Computed values

DFT (PBEsol) predicts that Nb3P4Ta (C2, no. 5) ((001) plane strained biaxially by +3%) has a strain energy of 37.19 meV/atom and an average in-plane stress (tensile positive) of 12.09 GPa.

MACE-MPA-0 (machine-learned potential) predicts that Na2ZnSiSe4 (P-3m1) (remark: doubtful: it includes the strain energy of another functional's geometry) has an E_form of -0.3 eV atom⁻¹.

DFT (PBE) gives AuPb4Pd (I422, no. 97) ((001) plane strained biaxially by -1.2%) a mean density of states in a window of roughly ±0.2 eV centred on EF of 0.450 states/eV per atom and an average in-plane stress (tensile positive) of -0.836 GPa.

revPBE gives ferroelectric LiNbO3 (remark: doubtful: it includes the strain energy of another functional's geometry) an energy relative to the R-3c phase of -28.87 meV/atom.

DFT (r2SCAN) predicts that B1 ClRb has an atomic volume of 36 Å³ per atom. Measurements on ClRb (Fm-3m) find a volume of 35.60 Å³/atom (diffraction).

MACE-MPA-0 (machine-learned potential) predicts that HfSi (Cmmm) has a lowest optical-branch frequency at the BZ center (negative for an imaginary mode) of 29.89 1/cm.

rev-vdW-DF2 predicts that GaInPSb (R3m, no. 160) (-1.6% uniaxial strain parallel to [0001]) has a strain energy of 2.275 meV/atom and a tension-positive uniaxial stress of -1.495 GPa.

DFT (PBEsol) predicts that SSe2TeZn4 (Pmm2, no. 25) (+2% uniaxial strain parallel to [100]) has an electron effective mass m* of 0.10 mₑ.

HSE06@PBE predicts that F3Y (Pnma, no. 62) ((001) plane strained biaxially by +3%) has a calculated direct band gap of 9.980 eV.

hybrid DFT (HSE06) gives BrGdO (P4/nmm, no. 129) ((001) plane strained biaxially by -2%) a largest atomic spin magnetic moment of 6.847 Bohr magnetons.

EAM (force field) gives Mo5Ag2 (Fmmm) a VRH shear modulus G of 77.97 GPa, an E_VRH of 205.5 GPa, a Poisson's ratio (Hill) of 0.318, an isotropic aggregate VP of 5.374 km/s, a S-wave velocity of the polycrystalline material of 2.777 km/s and a Debye temperature ΘD from the average sound velocity of 364.9 K.

SevenNet-0+D3(BJ) (machine-learned potential) predicts that ClNZn2 (P3m1, no. 156) has a lowest optical-branch frequency at the BZ center (negative for an imaginary mode) of 58.35 1/cm.

r2SCAN+rVV10 predicts that B2NP (P-4m2, no. 115) has an electron effective mass m* of 0.30 mₑ.

DFT (LDA) gives Br2Cr (C2/m, no. 12) (pressure: 3 GPa) (remark: not the ground state; doubtful: it relaxed to a cell whose proportions differ from the given one's by over 8%) a largest atomic spin magnetic moment of 3.998 Bohr magnetons.

rigid-ion Morse (force field) predicts that O3SiZn (R32, no. 155) (+2% (0001) biaxial strain, out-of-plane dimension fixed) has a strain energy of 11.01 meV/atom and an average in-plane stress (tensile positive) of 9.272 GPa.

DFT (r2SCAN) gives O3SnZn (C2/m, no. 12) (remark: doubtful: it includes the strain energy of another functional's geometry) an E_form of -1.8 eV atom⁻¹.